kermesite (Sb2OS2) (P-1): theory against experiment

Volume. Calculations give 22.26 Å³/atom with r2SCAN+rVV10, 24.46 Å³/atom with DFT (PBE), 21.84 Å³/atom with rev-vdW-DF2, 22.09 Å³/atom with r2SCAN+D3(BJ) and 22.38 Å³/atom with r2SCAN+D4. In the lab it is 21.36 Å³/atom (diffraction) and 22.01 Å³/atom (diffraction).

Density. Calculations give 4.78 g/cm³ with r2SCAN+D4, 4.865 g/cm³ with r2SCAN+D3(BJ), 4.83 g/cm³ with r2SCAN+rVV10 and 4.39 g/cm³ with DFT (PBE). Measurements give 4.68 g/cm³ (kermesite, specific gravity).